Simulation summary

1. Y3Au2Al [P4/mmm]: HSE12+SOC atomic volume 23.2 A^3/atom
2. Co4Ni5Pt [Amm2]: PET-OMat-S (machine-learned potential) atomic volume 11.4 A^3/atom
3. Ge3SnSiC3 [Cm]: PET-OMat-S+D3(BJ) (machine-learned potential) atomic volume 14.7 A^3/atom
4. RhSn4 [Ccce]: PET-OMAD-S (machine-learned potential) atomic volume 22.6 A^3/atom
5. W2C3 [Imm2]: r2SCAN meta-GGA atomic volume 11.5 A^3/atom
6. CdHgS2 [Fdd2]: HSE06 hybrid DFT atomic volume 25.8 A^3/atom
7. BaYCuSe3 [P21/m]: PET-OMAD-S (machine-learned potential) atomic volume 26.1 A^3/atom
8. Pt2Pd3Cu [P4/mmm]: r2SCAN meta-GGA atomic volume 14.5 A^3/atom
9. IrNiCuAl [F-43m]: GGA-PBEsol atomic volume 12.3 A^3/atom
10. NiAu5In4 [C2/m]: MACE-MPA-0 (machine-learned potential) atomic volume 21.2 A^3/atom
11. CsLiTeBr2Cl4 [C2]: SevenNet-l3i5+D3(BJ) (machine-learned potential) atomic volume 33.8 A^3/atom
12. ScAgZrS4 [Imma]: PET-OMat-S (machine-learned potential) atomic volume 22.3 A^3/atom
13. cubic TiAl3: EAM (force field) atomic volume 16.6 A^3/atom
14. Y2SSe2 [Immm]: PET-OMat-S (machine-learned potential) atomic volume 28.2 A^3/atom
15. Co4P4Te3Se [Pc]: SOGGA atomic volume 15.6 A^3/atom
16. Mo3N2 [R-3c]: r2SCAN meta-GGA atomic volume 11.3 A^3/atom
17. UCuBi2 [P4/nmm]: PET-OMat-S (machine-learned potential) (remark: not the ground state) atomic volume 24.7 A^3/atom
18. ThZn4 [I4/mmm]: r²SCAN+SOC atomic volume 18.5 A^3/atom [lab value: volume = 18.91 Å³/atom (diffraction)]
19. TaGaOCl4 [C2]: r²SCAN+rVV10 atomic volume 22.8 A^3/atom
20. Mg3Y4Co2 [P2/m]: PET-OMat-S (machine-learned potential) atomic volume 23.9 A^3/atom
21. CuRhAl3 [P3m1]: r2SCAN meta-GGA atomic volume 15.0 A^3/atom
22. TiTaMo2 [Cmcm]: GGA-PBEsol atomic volume 15.8 A^3/atom
23. Cs2CeCl6 [Fm-3m]: r²SCAN+D4 atomic volume 33.2 A^3/atom [lab value: Cs2CeCl6 (P-3m1): volume = 32.48 Å³/atom (diffraction)]
24. B19 WIr: GGA-PBEsol atomic volume 14.7 A^3/atom [lab value: volume = 14.78 Å³/atom (diffraction)]